1. rhombohedral IrBa$_4$S$_6$ (R$\bar{3}$c): MACE-MPA-0 (machine-learned potential) (remark: without LO-TO splitting) highest-frequency Γ mode without LO–TO splitting 292 cm-1
2. Ta2In3 (P4/m): GGA-PBEsol (remark: without LO-TO splitting) highest-frequency Γ mode without LO–TO splitting 179 cm-1
3. hexagonal VNiSb$_2$ (P6$_3$/mmc): MACE-MPA-0 (machine-learned potential) (remark: without LO-TO splitting) highest-frequency Γ mode without LO–TO splitting 195 cm-1
4. Bi$_2$O$_2$ClBr, sheet, +1% in-plane biaxial strain: DFT-LDA (remark: without LO-TO splitting) highest-frequency Γ mode without LO–TO splitting 514 cm-1
5. cubic BaSi$_2$ (P4$_3$32), +1.5% (001) biaxial strain, out-of-plane dimension fixed: r²SCAN (remark: without LO-TO splitting) highest-frequency Γ mode without LO–TO splitting 334 cm-1; vs experiment: BaSi2 (orthorhombic, Pnma): highest zone-centre phonon = 486 cm⁻¹ (film, Raman microscopy)
6. urea phase IV (CH$_4$N$_2$O), under an applied pressure of 2 GPa: PET-MAD-S 1.6+D3(BJ) (machine-learned potential) (remark: without LO-TO splitting) highest-frequency Γ mode without LO–TO splitting 3602 cm-1
7. tetragonal Sn$_4$AlCu$_3$La$_2$ (P$\bar{4}$m2): PET-OMAD-S (machine-learned potential) (remark: without LO-TO splitting) highest-frequency Γ mode without LO–TO splitting 275 cm-1
8. orthorhombic CoLaH$_5$ (Immm): PET-OMat-S (machine-learned potential) (remark: without LO-TO splitting) highest-frequency Γ mode without LO–TO splitting 1802 cm-1
9. Ti4GaC2O (P-6m2): GGA-PBEsol (remark: without LO-TO splitting) highest-frequency Γ mode without LO–TO splitting 690 cm-1
10. PbMg2Se2Te (P3m1): PET-OMAD-S (machine-learned potential) (remark: without LO-TO splitting) highest-frequency Γ mode without LO–TO splitting 274 cm-1
11. W4PtGaS8 (F-43m): HSE (remark: without LO-TO splitting) highest-frequency Γ mode without LO–TO splitting 623 cm-1
12. tetragonal LaMg$_4$Ge$_3$ (P4/mmm): GGA-PBEsol (remark: without LO-TO splitting) highest-frequency Γ mode without LO–TO splitting 299 cm-1
13. monoclinic Na$_2$SiS$_3$ (C2/m): GGA-PBEsol (remark: without LO-TO splitting) highest-frequency Γ mode without LO–TO splitting 578 cm-1
14. BaHgIn (P63/mmc): GGA-PBEsol (remark: without LO-TO splitting) highest-frequency Γ mode without LO–TO splitting 133 cm-1
15. hexagonal BiInAuNi$_3$ (P$\bar{6}$m2): PET-OMat-S (machine-learned potential) (remark: without LO-TO splitting) highest-frequency Γ mode without LO–TO splitting 176 cm-1
16. rhombohedral Pd$_3$Mn$_2$Fe$_2$ (R3m): MACE-MPA-0 (machine-learned potential) (remark: not the ground state; without LO-TO splitting) highest-frequency Γ mode without LO–TO splitting 225 cm-1